First-principles data

Formula	Symmetry	Case	Functional	Remark	Result	experimental value
Sr2TiSnO6	P4/mmm	-	TPSS	-	volume 12.9 A^3/atom	-
palladium ditelluride	Pa-3	-	PET-MAD-S 1.6 (machine-learned potential)	-	volume 25.3 A^3/atom	PdTe2 (P-3m1): volume = 23.90 Å³/atom (113 K, diffraction)
stannite-type FeCu2GeSe4	-	-	r²SCAN	-	maximum spin magnetic moment on a single atom 3.278 μ_B	-
Al5InAs6	P3m1	+3.6% shear deformation between [1-100] and [11-20]	GW (G0W0 from PBE)	-	theoretical energy band gap 1.26 eV	-
AgSbBr4	P3m1	-	LDA	-	ΔHf -0.58 eV atom⁻¹	-
Zn3CdS2Te2	Cmm2	+1% strain applied along the [001] axis	PBE	-	volume 26.4 A^3/atom	-
ScSn3Ge4	Pm-3m	-	r²SCAN	-	volume 23.2 A^3/atom	-
BaCaSi4	P-3m1	on the lattice of BaSrSi4	r2SCAN+rVV10	-	electronic density of states near the Fermi level (within about 0.2 eV) 0.201 states/eV per atom	-
chalcopyrite cadmium germanium phosphide	-	+0.75% strain applied along the [100] axis	r²SCAN	-	theoretical smallest direct gap 1.214 eV	unstrained CdGeP2 (chalcopyrite, I-42d): band gap = 1.8 eV (298 K)
Pt2Pd2GeSi3	Pm	-4.5% biaxial strain in the (001) plane	PBE	-	electronic density of states near the Fermi level (within about 0.2 eV) 0.303 states/eV per atom	-
ordered Sn0.2Si0.8C	P3m1	-3% strain along [1-100], no Poisson relaxation	PBE	-	hole eff. mass (directional harmonic avg.) 0.595 mₑ; strain energy 14.28 meV atom⁻¹; uniaxial stress (tension positive) -13.11 GPa	-
TiLaO2S	P4/mmm	-	RPBE	-	electronic density of states near the Fermi level (within about 0.2 eV) 0.388 states/eV per atom	-
ScSi3	Pm-3m	on the lattice of ScGa3	optB86b-vdW	-	bulk modulus K 65 GPa	-
Gd2SbO2	I4/mmm	-	PBEsol	-	theoretical energy band gap 0.00 eV	-
Ni4TbB	P6/mmm	-	PBE	-	ΔHf -0.49 eV atom⁻¹	-
ordered Hf0.5Zr0.5O2	Pmmn	(001) in-plane biaxial strain of +0.75%	PBEsol	-	electron band mass 0.87 mₑ	-
MoOs2Al	Fm-3m	on the lattice of MoFe2Al	LDA	-	average nearest-neighbor distance 2.482 angstrom; ⟨dNN⟩ (Os site, 8-fold coordination) 2.482 angstrom	-
Ba4GeBr4	P-43m	-	PBEsol	-	volume 46.0 A^3/atom	-
Ti2Nb2CN3	Pmmm	-	PET-OMAD-S (machine-learned potential)	-	volume 10.1 A^3/atom	-
gray selenium (Se)	-	(0001) in-plane biaxial strain of +1%	PBE+D3(BJ)	-	theoretical energy band gap 0.53 eV	unstrained Se (grey (trigonal), P3121): band gap = 1.8 eV
CaCdZnO3	P3m1	-	HSE06	-	theoretical energy band gap 2.01 eV	-
Mo2WNbSi8	I-4m2	-	PET-OMAD-S (machine-learned potential)	-	volume 13.6 A^3/atom	-
NiCo2RuSi8	C2/m	(010) in-plane biaxial strain of -0.5%	revPBE	-	strain energy 0.328 meV atom⁻¹; half-trace of the in-plane stress tensor (compression negative) -1.136 GPa	-
Al3ScO6	R3	+1.2% strain applied along the [0001] axis	PBEsol	-	theoretical energy band gap 5.20 eV	-
In2Si2O7	C2/m	on the lattice of Y2Si2O7	MS2	-	theoretical smallest direct gap 2.549 eV	-
In2Sc2As3N	I4/mmm	-	MACE-MPA-0 (machine-learned potential)	-	ΔHf -0.51 eV atom⁻¹	-
Ti2HfMoC4	C2/m	+1.2% uniaxial strain along [010]	PBEsol	-	electronic density of states near the Fermi level (within about 0.2 eV) 0.322 states/eV per atom; strain energy 2.115 meV atom⁻¹; uniaxial stress (tension positive) 5.558 GPa	-
Sn2Cs2Cl3Br3	P4mm	under biaxial strain of +1.6% in the (110) plane, other dimensions fixed	HSE06@PBE	-	theoretical energy band gap 1.37 eV	unstrained CsSnCl1.5Br1.5 (alloy, Pm-3m): band gap = 2.26 eV (diffuse reflectance)
Ba2Cs2Cl5Br	Cmmm	-	LDA	doubtful	hole eff. mass (directional harmonic avg.) 2.485 mₑ	-
ordered Al0.75In0.25N	Pm-3m	-2% strain applied along the [110] axis	SCAN	doubtful	hole eff. mass (directional harmonic avg.) 0.413 mₑ	-
SnTiSrBaO6	Pmm2	-	LDA	-	frequency of the lowest Γ-point optical mode (negative values denote imaginary frequencies) 71.39 cm-1	-
CuAgMg	Imma	-	LDA	-	volume 15.7 A^3/atom	-